Simulation summary

Calculations on orthorhombic Co1 Hf2 Ni3 Si4 in C222, No. 21 (-0.75% biaxial strain in the (001) plane) with DFT (PBE) yield a volume of 13 Å³ per atom.

Calculations on trigonal Al2 B4 N5 Sb1 in P3̄m1, No. 164 with PBE+D3(BJ) yield a density of 3.270 g/cm³, a mean distance to the nearest neighbour of 1.864 Å, a lattice constant a of 2.595 Å, a lattice constant c of 25.16 Å and a mean distance from the Sb site to its 12 nearest neighbours of 2.926 Å.

Calculations on rhombohedral Pd4 Si1 Sn3 in R3, No. 146 with DFT (PBE) yield a formation energy of -0.4 eV per atom.

With WC, we obtain for orthorhombic Mo1 Nb2 W1 in Pmm2, No. 25 (at 8 GPa) a density of states within about 0.2 eV of the Fermi level of 0.561 states/eV per atom.

Experimentally, TiSe2 (P-3m1) has a = 3.54 Å (CdI2 type) and a density of 5.26 g/cm³ (hexagonal). With PBE+D3(BJ), we obtain for 1T-TiSe₂ in P3̄m1, No. 164 a lattice constant a of 3.481 Å, a lattice constant c of 5.857 Å, a density of 5.559 g/cm³, a mean distance to the nearest neighbour of 2.541 Å, a shortest distance from Ti to its first shell of neighbours of 2.541 Å and a longest distance from Ti to its first shell of neighbours of 2.541 Å.

Calculations on tetragonal H4 Li2 Pd1 in I4/mmm, No. 139 with DFT (PBE) yield an elastic constant C33 of 65.45 GPa, an elastic constant C44 of 4.08 GPa and a Poisson's ratio (Hill average) of 0.316.

In experiments on YSe (Fm-3m), the volume is 23.76 Å³/atom (diffraction). With DFT (PBE), we obtain for rock-salt YSe in Fm-3m a volume of 24 Å³ per atom.

With SevenNet-l3i5 (machine-learned potential), we obtain for rhombohedral C1 Hf2 N4 Ti3 in R3m, No. 160 (+2.25% shear strain between [0001] and [1-100]) an energy relative to the unstrained cell of 2.663 meV/atom and a shear stress of 3.586 GPa.

Calculations on Ge3Si5C4 in Pm with DFT-LDA yield a density of states within about 0.4 eV of the Fermi level of 0.176 states/eV per atom.

Calculations on HfWN2 in P-6m2 with WC yield a density of states within about 0.2 eV of the Fermi level of 0.183 states/eV per atom and a mean Fermi velocity of 2.764 10⁵ m/s.

With DFT (r2SCAN), we obtain for rhombohedral Al1 Ga2 In2 Sb5 in R3m, No. 160 (-0.75% biaxial strain in the (0001) plane) a lowest optical phonon at the zone centre (negative if imaginary) of 28.34 cm⁻¹.

Calculations on monoclinic La2 Lu1 O6 Y1 in Pm, No. 6 (-3.6% uniaxial strain along [010]) with DFT (PBE) (remark: doubtful) yield a hole mass (harmonic mean over directions) of 3.140 m_e.

Calculations on orthorhombic O6 Sr2 Ti1 Zr1 in Pmm2, No. 25 (at 6 GPa) with DFT (PBEsol) yield a volume of 13 Å³ per atom.

With PET-OMat-S (machine-learned potential), we obtain for AuCuBi in P4/nmm (remark: doubtful: it relaxed to a cell whose proportions differ from the given one's by over 8%) an elastic constant C44 of 22.51 GPa.

With DFT (PBE), we obtain for a 2D sheet of Bi2 Ge1 Te4 (+0.8% uniaxial strain in its plane, at right angles to a shortest lattice vector) an ionization energy of 5.2 eV.

With optB88-vdW, we obtain for monoclinic Mo2 S7 Se1 V2 in Pm, No. 6 (remark: doubtful: it includes the strain energy of another functional's geometry) a formation energy of -1.0 eV per atom.

In experiments on Cs2NaVO4 (P21/m), a = 8.399, b = 6.247, c = 6.148 Å (diffraction, on the paper's own axes). Calculations on Cs2NaVO4 in P21/m with PBE+U yield a lattice constant a of 6.196 Å, a lattice constant b of 6.288 Å, a lattice constant c of 8.429 Å and a β of the conventional cell of 93.20 °.

Calculations on tetragonal Pb4 Se5 Zn1 in I4/mmm, No. 139 with DFT-LDA yield a volume of 26 Å³ per atom.

Calculations on orthorhombic Al1 Ga1 In1 N3 in Cmc2₁, No. 36 (+1% biaxial strain in the (010) plane) with CHGNet 0.3.0 (machine-learned potential) yield a volume of 13 Å³ per atom.

In the lab, SiO2 (P42/mnm) at ambient pressure shows an optical gap of 8.75 eV (single crystal, 290 K, optical absorption threshold). Calculations on SiO2 in P3221 (at 9 GPa) with PBE0@PBE yield a theoretical smallest direct gap of 9.052 eV.

Calculations on Fe14CoNi in Cmmm with DFT (PBEsol) yield a volume of 11 Å³ per atom.

Calculations on monoclinic O4 Si1 Sn1 in P2₁, No. 4 (+1.6% biaxial strain in the (100) plane, other dimensions held) with rigid-ion Morse (force field) yield a mean in-plane stress, positive in tension of 0.338 GPa.

With GFN1-xTB (tight binding), we obtain for monoclinic Co4 Ge1 Si3 in P2₁, No. 4 (+1.5% uniaxial strain along [001]) an energy relative to the unstrained cell of 1.457 meV/atom and a uniaxial stress, positive in tension of 2.637 GPa.

Calculations on Au2WS4 in P-42m (+1.5% uniaxial strain along [110]) with PET-OMat-S+D3(BJ) (machine-learned potential) yield a volume of 24 Å³ per atom.

With DFT (r2SCAN), we obtain for tetragonal Cd2 Co3 Cu3 N2 in P4̄m2, No. 115 (+2.4% biaxial strain in the (001) plane, other dimensions held) a density of states within about 0.2 eV of the Fermi level of 0.395 states/eV per atom, a spin polarisation near the Fermi level of -49.64 % and a largest spin moment on one atom of 1.286 μB.

With PBEsol+D3(BJ), we obtain for a 2D sheet of Al2 Ga1 In3 Se6 (+2.25% biaxial strain in its plane) (remark: doubtful) an electron affinity of 4.4 eV.

Calculations on rhombohedral C1 Ca1 N1 P1 in R3m, No. 160 with vdW-DF-cx yield a hole mass (harmonic mean over directions) of 0.439 m_e.

Calculations on trigonal S3 Se3 Sn2 Ti1 in P3m1, No. 156 (-2.4% biaxial strain in the (0001) plane) with vdW-DF yield a density of states within about 0.2 eV of the Fermi level of 0.096 states/eV per atom, an energy relative to the unstrained cell of 11.63 meV/atom and a mean in-plane stress, positive in tension of -3.074 GPa.

Calculations on defect chalcopyrite HgGa₂Te₄ with GW (G0W0 from PBE) yield a theoretical band gap of 1.4 eV.

With DFT (PBEsol), we obtain for tetragonal K1 O1 Rb1 in P4/nmm, No. 129 a formation energy of -0.9 eV per atom.

With PBE0@PBE, we obtain for trigonal Mo2 S1 Se3 in P3m1, No. 156 a theoretical smallest direct gap of 2.123 eV.

With PW91, we obtain for AlN in Fm-3m (at 3 GPa) an electron effective mass of 0.39 electron masses.